We ran rSCAN on cubic tellurium (space group Pm3̄m) (-2% uniaxial strain along [110]) and found that its mean atomic volume is 32 A^3/atom. In experiments on unstrained Te (P3121), the volume is 33.99 Å³/atom (diffraction). We ran SevenNet-l3i5 (machine-learned potential) on cubic Bi₂TiAlO₆ (bismuth titanium aluminum oxide) (space group Fm3̄m) and found that its mean atomic volume is 12 A^3/atom. We ran PBE on ZrNiSi2 (space group Pmn21) (-1.5% uniaxial strain along [001]) and found that its density of electronic states g(E) within roughly 0.2 eV on either side of the Fermi level is 0.280 states/eV per atom, its E_strain is 1.981 meV/atom and its uniaxial normal stress (compression negative) is -3.097 GPa. When monoclinic ScIn₃N₄ (scandium indium nitride) (space group Cm) (+0.8% biaxial strain in the (001) plane) is calculated with PET-OMat-S+D3(BJ) (machine-learned potential), the E_strain is 1.258 meV/atom and the mean in-plane stress σ_∥ (positive = tensile) is 1.613 GPa. We ran PBE on ZnTe (space group F-43m) (-1.2% biaxial strain in the (001) plane) and found that its volumetric mass density is 5.492 g/cc, its ⟨d_NN⟩ is 2.666 Å, its shortest Zn nearest-neighbour distance is 2.666 Å, its d_max from Zn to its first coordination shell is 2.666 Å and its strain perpendicular to the (001) plane is 1.276 %. When unstrained ZnTe (F-43m) is measured, the density is 5.7 g/cm³ (300 K). When monoclinic TiBa₂OF₆ (space group Cc) (+3% uniaxial strain along [010]) is calculated with PBEsol (remark: doubtful), the directionally averaged hole effective mass (harmonic mean) is 1.463 m₀. We ran PET-OMat-S (machine-learned potential) on Ni4AgPdSn2 (space group R3m) and found that its enthalpy of formation is 0.0 eV atom⁻¹. We ran r2SCAN on stannite-type CoCu₂SiS₄ (remark: not the ground state) and found that its magnetization M is 0.4 μB per atom. When orthorhombic SnGeTi₂O₈ (space group Pmmm) (+0.8% uniaxial strain along [001]) is calculated with PBEsol, the average electron effective mass is 0.52 m₀. We ran optB88-vdW on monoclinic lutetium pyrosilicate (space group C2/m) (+1% biaxial strain in the (001) plane) and found that its average electron effective mass is 0.48 m₀. We ran PBE on TiNbS4 (space group Cmmm) and found that its mean atomic volume is 20 A^3/atom. When trigonal Li₂AuCl₃ (lithium gold chloride) (space group P3̄m1) is calculated with PBEsol, the volumetric mass density is 4.882 g/cc, the ⟨d_NN⟩ is 2.589 Å, the a-axis lattice constant is 3.669 Å, the cell parameter along the c axis is 9.256 Å and the average of the 6 shortest interatomic distances from the Li site is 2.560 Å.